First-principles data

- Cd5HgS4Te2 (P1, no. 1): Stillinger-Weber (force field) average volume per atom 28 Å³ per atom
- InPO4 (I-4, no. 82): N12 electron band mass 0.70 mₑ
- La6InPb3 (Pmm2, no. 25): PET-MAD-S 1.6 (machine-learned potential) (remark: without LO-TO splitting) highest phonon wavenumber at q = 0 (without LO–TO splitting) 132 cm-1
- LaHf2Zn3In6 (C2/m, no. 12): PET-MAD-S 1.6 (machine-learned potential) B0 73 GPa
- MoPd3Se8 (R-3, no. 148): r2SCAN formation energy per atom -0.3 eV atom⁻¹
- AuIn (P21/m, no. 11): rev-vdW-DF2 calculated energy gap 0.0 eV; vs measured: AuIn (phase not stated): band gap = 0 eV (a metal, no gap)
- IrCuIn4 (P4/mmm): PET-OMAD-S (machine-learned potential) formation energy per atom -0.1 eV atom⁻¹
- HfNiAl5 (P4/mmm): r2SCAN average volume per atom 16 Å³ per atom
- Y4SiSeS2 (P2/m, no. 10): PET-OMat-S (machine-learned potential) formation energy per atom -1.7 eV atom⁻¹
- Hf2N2Te (Immm): PBEsol lowest optical phonon frequency at Γ (imaginary shown as negative) 29.32 cm-1
- Pd5Zn (Cmmm, no. 65): PET-OMat-S (machine-learned potential) lowest optical phonon frequency at Γ (imaginary shown as negative) 111.2 cm-1
- TiWSSe3 (P3m1): PBEsol (remark: doubtful: it includes the strain energy of another functional's geometry) formation energy per atom -0.8 eV atom⁻¹
- Cs2Rb2AuIBr2 (Cmmm, no. 65): PET-MAD-S 1.6+D3(BJ) (machine-learned potential) formation energy per atom -1.6 eV atom⁻¹
- PbSiTe3 (P-31m): LDA density of states within about 0.4 eV of the Fermi energy 0.446 states/eV per atom, frequency of the highest optical mode at Γ in the computed cell 463.2 cm-1
- ordered BaGa0.5Al0.5 (R3m, no. 160), +1.5% isotropic strain within the (0001) plane: r2SCAN (remark: without LO-TO splitting) highest phonon wavenumber at q = 0 (without LO–TO splitting) 282 cm-1
- WMoIrCo (Pmmm, no. 47), (001) biaxial strain, ε∥ = +2.4%, ε⊥ = 0: LDA density of states within about 0.2 eV of the Fermi energy 0.593 states/eV per atom, average Fermi velocity 5.476 10⁵ m/s
- SrCuYSe3 (P21/m, no. 11): PBEsol θD from elastic constants 264.9 K
- chalcopyrite CdGeP2 (I-42d): LDA average volume per atom 22 Å³ per atom; vs measured: volume = 22.15 Å³/atom (diffraction)
- NbRuCu (P63/mmc, no. 194): MACE-MPA-0 (machine-learned potential) C44 33.34 GPa, νH 0.381, longitudinal acoustic velocity (polycrystalline average) 5.643 km/s, transverse acoustic velocity vT in polycrystalline form 2.477 km/s, θD from elastic constants 341.4 K
- Al2S3 (C2/m, no. 12): r²SCAN+D3(BJ) calculated energy gap 2.7 eV; vs measured: Al2S3 (P61): band gap = 4.1 eV
- SrZn5 (P6/mmm, no. 191): r2SCAN formation energy per atom -0.2 eV atom⁻¹
- InGa3P3Sb (R3m): TM density of states within about 0.2 eV of the Fermi energy 0.144 states/eV per atom
- Y6As2PSb3 (C2/m, no. 12): PBEsol density of states within about 0.4 eV of the Fermi energy 0.186 states/eV per atom, isotropic shear modulus μ (Hill approximation) 45.30 GPa, isotropic Young's modulus in the Voigt–Reuss–Hill (VRH) scheme 113.1 GPa, νH 0.248, longitudinal acoustic velocity (polycrystalline average) 4.827 km/s, transverse acoustic velocity vT in polycrystalline form 2.793 km/s
- Ba2InPO6 (Fm-3m, no. 225), with the lattice vectors of Ba2InSbO6: HSE06 calculated energy gap 0.6 eV